DFT results

r2SCAN shifted to the HSE06 gap run on Dy3FeGaSe7 (space group P63) (remark: 4f levels left out) finished: calculated absorption onset relative to the band gap = 0.22 eV, E_onset (direct absorption, α = 10/μm) = 3.19 eV, α at 589 nm (direct transitions only) = 0.00 per μm, ideal solar cell efficiency for a 0.5 μm thick absorber with direct absorption only = 8.4 %
r2SCAN meta-GGA run on tetragonal Y₂Pt₄CuSi₃ (space group P4̄m2, No. 115) finished: bulk modulus B = 162 GPa
HSE06 hybrid DFT run on monoclinic C₁₅H₁₃N₅O₂ (space group Pc, No. 7) finished: calculated energy band gap = 3.51 eV
r2SCAN meta-GGA run on AgIn2Ga (space group Amm2) finished: CIE L* = 92, color coordinate a* = 0.00, CIE 1976 b* coordinate = 0.00, CIE 1976 a,b chroma = 0.00
r2SCAN meta-GGA run on cubic ErTl (space group Pm3̄m, No. 221) finished: mean net atomic charge of Er from Bader analysis = 1.39 e, mean net atomic charge of Tl from Bader analysis = -1.39 e
r2SCAN meta-GGA run on Zr2Ni3In5 (space group Cmc21) finished: mean net atomic charge of Zr from Bader analysis = 1.45 e, mean net atomic charge of Ni from Bader analysis = -0.85 e, mean net atomic charge of In from Bader analysis = -0.07 e
r2SCAN+rVV10 run on monoclinic C₁₀H₆Cl₄O₂P₂ (space group P2₁, No. 4) finished: second-order elastic constant C46 = 1.8 GPa
r2SCAN meta-GGA run on tetragonal SrPd₂PtAs (space group P4/nmm, No. 129) finished: occupation n_4d per Pd atom = 9.3, centre of gravity of the occupied Pd 4d states with respect to the Fermi energy = -2.89 eV, occupation n_5d per Pt atom = 9.2, centre of gravity of the occupied Pt 5d states with respect to the Fermi energy = -2.92 eV, occupation n_4s per As atom = 1.6, centre of gravity of the occupied As 4s states with respect to the Fermi energy = -12.05 eV
r2SCAN meta-GGA run on Li2YBiS4 (space group P2/m) finished: effective mass of electrons = 0.45 m_e
r2SCAN meta-GGA run on cubic LiPtIn₂ (space group Fm3̄m, No. 225) finished: heat of formation = -0.59 eV atom⁻¹
r2SCAN meta-GGA run on tetragonal CsNdNb₂O₇ (space group P4/mmm, No. 123) finished: bulk modulus B = 83 GPa
r2SCAN meta-GGA run on orthorhombic MoPd (space group Pmma, No. 51) finished: calculated energy band gap = 0.00 eV
r2SCAN+rVV10 run on C15H10BrFO3S (space group P-1) finished: mean atoms-in-molecules (AIM) basin volume for C = 10.1 Å^3, mean atoms-in-molecules (AIM) basin volume for H = 6.1 Å^3, mean atoms-in-molecules (AIM) basin volume for O = 16.7 Å^3, mean atoms-in-molecules (AIM) basin volume for S = 6.7 Å^3, mean atoms-in-molecules (AIM) basin volume for Br = 35.8 Å^3, mean atoms-in-molecules (AIM) basin volume for F = 15.9 Å^3
r2SCAN meta-GGA run on CuBeCr4Se8 (space group F-43m) finished: d_NN(Be–Se) = 2.29 Å, d_NN(Cu–Se) = 2.36 Å, d_NN(Cr–Se) = 2.50 Å
r2SCAN+rVV10 run on tetragonal CsBr₂F (space group P4/mmm, No. 123) finished: E(VB) − E(VB−1) = 0.00 eV
r2SCAN meta-GGA run on tetragonal CoGaSn₂Te (space group P4/mmm, No. 123) finished: mean imaginary dielectric constant ε₂ due to interband transitions at wavelengths of 800 to 2500 nm = 11
r2SCAN meta-GGA run on La6CoIr2Pt (space group R3) finished: mean net atomic charge of La from Bader analysis = 1.18 e, mean net atomic charge of Co from Bader analysis = -1.48 e, mean net atomic charge of Ir from Bader analysis = -1.95 e, mean net atomic charge of Pt from Bader analysis = -1.72 e
r2SCAN meta-GGA run on monoclinic Ca₃Pt₄Ga₇ (space group C2/m, No. 12) finished: Fermi-level DOS projected onto Ca 3d orbitals (per eV per Ca atom) = 0.26, Fermi-level DOS projected onto Pt 5d orbitals (per eV per Pt atom) = 0.21, Fermi-level DOS projected onto Ga 4s orbitals (per eV per Ga atom) = 0.054, Fermi-level DOS projected onto Ga 4p orbitals (per eV per Ga atom) = 0.33
r2SCAN meta-GGA run on tetragonal NbZnAl₂ (space group P4/mmm, No. 123) finished: imaginary part of the dielectric constant due to interband transitions at 0.5 eV = 20, imaginary part of the dielectric constant due to interband transitions at 0.75 eV = 22, imaginary part of the dielectric constant due to interband transitions at 1 eV = 18, imaginary part of the dielectric constant due to interband transitions at 1.25 eV = 20, imaginary part of the dielectric constant due to interband transitions at 1.5 eV = 20, imaginary part of the dielectric constant due to interband transitions at 2 eV = 12
r2SCAN meta-GGA run on monoclinic Mn₂Zn₅ (space group C2/c, No. 15) finished: V_zz at the Mn nucleus = 1.42 ×10²¹ V/m², EFG asymmetry parameter η at the Mn site = 0.36, absolute value of eQV_zz/h at the manganese nucleus = 11.3 MHz, Mn NQR frequency ν_NQR (highest line) = 3.31 MHz
r2SCAN+U run on Am2TaVO6 (space group P21/c) finished: calculated energy band gap = 0.00 eV
r2SCAN+rVV10 run on monoclinic Nb₂Se₉ (space group C2/c, No. 15) finished: hole effective mass at 11° from the a* axis = 2.0 m_e, hole mass 11° off the c-axis = 6.1 m_e, b-axis hole effective mass = 7.2 m_e
r2SCAN+SOC run on rhombohedral NaHfAsSe (space group R3m, No. 160) finished: SOC-induced valence-band spin splitting = 0.00 meV, energy separation of the spin-split conduction bands = 27 meV, CB spin-splitting coefficient α = 0.57 eV Å
r2SCAN+rVV10 run on monoclinic Sb₂O₃ (space group C2/m, No. 12) finished: bulk modulus B = 29 GPa; vs expt.: Sb2O3 (orthorhombic beta (valentinite), Pccn): bulk modulus 40 GPa (powder, 300 K, synchrotron XRD in diamond anvil cell)